Simulation summary

3R-MoS2, [11-20] axis strained by +2.4%, remaining dimensions unchanged by non-SCC DFTB+LJ (tight binding) → direction-averaged hole mass mh (harmonic mean) 0.614 m_e; vs experiment: unstrained MoS2 (2H, P63/mmc): hole mass 0.8 m_e (in the basal plane, 20 K, ARPES)
Ca2PH [P-6m2, no. 187], at p = 6 GPa by DFT-PBEsol → direction-averaged hole mass mh (harmonic mean) 1.051 m_e
Mg3ZnSi2O8 [R-3m], +0.8% biaxial strain in the (0001) plane by DFT-PBE (remark: doubtful) → direction-averaged hole mass mh (harmonic mean) 1.418 m_e
SrMgSeTe [R3m, no. 160] by LDA (VWN) → direction-averaged hole mass mh (harmonic mean) 0.387 m_e
ideal beta-cristobalite SiO2, at p = 4.5 GPa by rev-vdW-DF2 (remark: doubtful) → direction-averaged hole mass mh (harmonic mean) 1.502 m_e
SrCaZr2O6 [P4/mmm, no. 123] by DFT-PBEsol (remark: doubtful) → direction-averaged hole mass mh (harmonic mean) 1.242 m_e
WSeTe, ultrathin sheet, ε_biax = -1% in plane by WC → direction-averaged hole mass mh (harmonic mean) 0.580 m_e
SiGe [C2/m, no. 12], +1.5% (100) biaxial strain by GLLB-SC → direction-averaged hole mass mh (harmonic mean) 0.136 m_e
Al3InN4 [Pm-3m, no. 221] by DFT-r2SCAN (remark: doubtful) → direction-averaged hole mass mh (harmonic mean) 0.417 m_e
Ga3AlO6 [R3, no. 146] by DFT-PBEsol → direction-averaged hole mass mh (harmonic mean) 1.454 m_e
SrLa2P2Cl2 [Cc, no. 9] by DFT-PBE → direction-averaged hole mass mh (harmonic mean) 0.675 m_e
BaSrHf2O6 [P4/mmm, no. 123] by DFT-PBE (remark: doubtful) → direction-averaged hole mass mh (harmonic mean) 1.242 m_e
ScLuAl2Se6 [P21/c] by DFT-r2SCAN → direction-averaged hole mass mh (harmonic mean) 0.448 m_e
alpha-BeCl2, -1% (100) biaxial strain by GLLB-SC → direction-averaged hole mass mh (harmonic mean) 3.147 m_e
SrAl2ZrO6 [Imm2, no. 44], +1.6% (001) biaxial strain by DFT-PBE → direction-averaged hole mass mh (harmonic mean) 1.299 m_e, strain energy Es 4.517 meV per atom, ⟨σ∥⟩ (tension positive) 4.430 GPa
Sc3AlO6 [R3, no. 146] by DFT-PBEsol (remark: doubtful) → direction-averaged hole mass mh (harmonic mean) 1.270 m_e
CdSn5S6 [Pm], +1.5% biaxial strain in the (010) plane by DFT (LDA) → direction-averaged hole mass mh (harmonic mean) 0.384 m_e
In2GeSiO7 [Cm], -1% biaxial strain in the (010) plane by DFT-r2SCAN (remark: doubtful) → direction-averaged hole mass mh (harmonic mean) 2.052 m_e
Mg6ZnS7 [R-3m, no. 166] by PW91 → direction-averaged hole mass mh (harmonic mean) 0.896 m_e
Al4AsSb3 [Cm, no. 8], -1.5% (010) biaxial strain by DFT-PBEsol → direction-averaged hole mass mh (harmonic mean) 0.198 m_e, strain energy Es 4.592 meV per atom, ⟨σ∥⟩ (tension positive) -1.758 GPa
layered perovskite LiLaNb2O7 [I-4m2, no. 119] by DFT-r2SCAN → direction-averaged hole mass mh (harmonic mean) 1.518 m_e
Zr2SnSiO8 [I-4m2, no. 119], ε_biax = +2% in the (001) plane, all other strains zero by DFT-PBEsol → direction-averaged hole mass mh (harmonic mean) 3.376 m_e
TiSnO4 [Pnc2, no. 30] by DFT-PBE (remark: doubtful) → direction-averaged hole mass mh (harmonic mean) 2.304 m_e
rhombohedral LaAlO3 [R-3c], +2% biaxial strain in the (11-20) plane by PBE+D3(BJ) → direction-averaged hole mass mh (harmonic mean) 1.362 m_e